Benchmark for Ba4AgAuO6 (Cmcm)

Volume
- calculated, r²SCAN: 18.34 Å³/atom
- calculated, GGA-PBEsol: 17.77 Å³/atom
- calculated, PET-OMAD-S (machine-learned potential): 17.94 Å³/atom
- measured: 18.22 Å³/atom (diffraction)